[DFT (r2SCAN)] CuInHfTiO6 (space group R3) (remark: doubtful): harmonic mean of the directional hole effective masses = 4.096 m₀
[PW91] PbBi2HfO6 (space group R3) (remark: doubtful): CBM effective mass = 0.83 m₀
[PBE+D3(BJ)] magnesium iodide, freestanding sheet, uniaxial strain εyy = +0.8%, y in-plane and ⊥ shortest lattice vector: valence band maximum below the vacuum level = 6.35 eV
[DFT (LDA)] zirconium nitride (space group P6_3/mmc): cell parameter a = 3.148 Å, c-axis lattice parameter = 5.413 Å, ρ_calc = 7.525 g/cm3, mean nearest-neighbour distance = 2.266 Å, distance from zirconium to the closest atom in its first coordination shell = 2.266 Å, maximum distance from Zr to its first-shell neighbors = 2.266 Å; vs measured: ZrN (cubic, Fm-3m): density = 7.09 g/cm³ (298 K)
[DFT-PBEsol] HfZr2TaSi4 (space group Pmm2): mean density of states in a window of roughly ±0.2 eV centred on EF = 0.479 states/eV per atom
[PET-MAD-S 1.6 (machine-learned potential)] OsSeTe (space group Pmn2_1): ΔHf = -0.18 eV/atom
[revPBE] LaZnSn (space group Ima2): calculated band gap Eg = 0.00 eV
[LAK] B1 calcium sulfide (remark: without LO-TO splitting): ω_max(Γ) = 234 cm^-1; vs measured: highest zone-centre phonon = 229 cm⁻¹ (single crystal, infrared reflection)
[DFT-PBEsol] SbNbSe4 (space group Cmmm), on the lattice of SbNbS4: mean density of states in a window of roughly ±0.2 eV centred on EF = 0.482 states/eV per atom
[DFT (LDA)] La2PtSnO6 (space group R-3): mean density of states in a window of roughly ±0.2 eV centred on EF = 0.429 states/eV per atom
[vdW-DF] TiNbRu4Al2 (space group P4/mmm): ΔHf = -0.73 eV/atom
[DFT-PBE] cubic cobalt(II) oxide (space group Fm-3m) (remark: not the ground state; doubtful): mean density of states in a window of roughly ±0.2 eV centred on EF = 2.051 states/eV per atom, spin polarisation of the electronic states near the Fermi level = -75.98 %, single-crystal elastic constant C11 = 171.1 GPa; vs measured: C11 = 261.23 GPa (single crystal, 298 K)
[DFT-PBE] Fe7Ni (space group P4/mmm), +4.5% shear strain between [110] and [001]: magnetization M = 2.22 μB per atom
[PET-OMAD-S (machine-learned potential)] NbWS4, freestanding sheet, uniaxial strain εyy = -2%, y in-plane and ⊥ shortest lattice vector: strain energy = 3.614 meV atom⁻¹, uniaxial stress as force per unit width (positive for tension) = -1.945 N/m
[r2SCAN+D3(BJ)] Na6ZnS4 (space group P63mc): harmonic mean of the directional hole effective masses = 0.812 m₀
[DFT-PBE] MoReSe4, freestanding sheet, lattice parameters set to MoReS4 values: workfunction = 4.21 eV
[DFT-PBE] half-Heusler TiPtGe, (111) plane strained biaxially by -0.5% (remark: without LO-TO splitting): ω_max(Γ) = 241 cm^-1
[DFT-PBEsol] PtPb3S4 (space group Cmmm): mean density of states in a window of roughly ±0.2 eV centred on EF = 0.335 states/eV per atom
[PET-OMat-S (machine-learned potential)] ordered Sb1.5P2.5Ga (space group R3m) (remark: doubtful: it relaxed to a cell whose proportions differ from the given one's by over 8%): ΔHf = 0.02 eV/atom
[rSCAN] ordered Sn0.5Ge2.5Pb2 (space group I-4): mean density of states in a window of roughly ±0.2 eV centred on EF = 0.108 states/eV per atom
[PBEsol+U] chalcopyrite copper gallium diselenide: calculated band gap Eg = 0.73 eV; vs measured: band gap = 1.73 eV (chalcopyrite, low temperature)
[LAK] RhBi2 (space group P21/c): mean density of states in a window of roughly ±0.4 eV centred on EF = 0.290 states/eV per atom
[DFT-PBE] RuNiGeSi (space group Pm): ΔHf = -0.38 eV/atom
[DFT-PBEsol] MnNiAlSn (space group F-43m): magnetization M = 0.90 μB per atom
[DFT-PBE] Ta2Nb2AsP3 (space group C2), -2% uniaxial deformation along [100]: strain energy = 7.923 meV atom⁻¹, σ_uniaxial (tensile > 0) = -7.717 GPa
[PET-OMat-S (machine-learned potential)] Hf3NbFe8 (space group P3m1): single-crystal elastic constant C44 = 56.84 GPa, Poisson's ratio from the Hill-averaged bulk and shear moduli = 0.262, polycrystalline longitudinal elastic wave velocity vl = 4.248 km/s, S-wave velocity of the polycrystalline material = 2.413 km/s, Debye temperature (elastic) = 333.7 K
[DFT-PBEsol] titanium orthosilicate (space group F-43m): volume = 20.8 Å³/atom
[PBE+D3(BJ)] ordered Sn0.25Si0.75C (space group P3m1), (0001) plane strained biaxially by -3%: calculated band gap Eg = 0.56 eV
[DFT (LDA)] cadmium sulfide (space group P3_121) (remark: doubtful): calculated band gap Eg = 0.00 eV; vs measured: CdS (P63mc): band gap = 2.58 eV (at 1.3 K)
[DFT-PBEsol] MnNi2P (space group Fm-3m): mean density of states in a window of roughly ±0.2 eV centred on EF = 0.603 states/eV per atom, mean carrier speed at the Fermi energy = 3.902 10⁵ m/s, spin polarisation of the electronic states near the Fermi level = 5.26 %, maximum local spin moment = 3.198 μ_B
[DFT-PBEsol] cobalt(II) sulfide (space group P6_3/mmc), under 2 GPa: mean density of states in a window of roughly ±0.2 eV centred on EF = 0.777 states/eV per atom, mean carrier speed at the Fermi energy = 3.066 10⁵ m/s
[MACE-MPA-0 (machine-learned potential)] ordered Mo0.25W0.75Si2 (space group C2/m): Hill shear modulus = 195.1 GPa, aggregate Young's modulus Y (VRH) = 479.6 GPa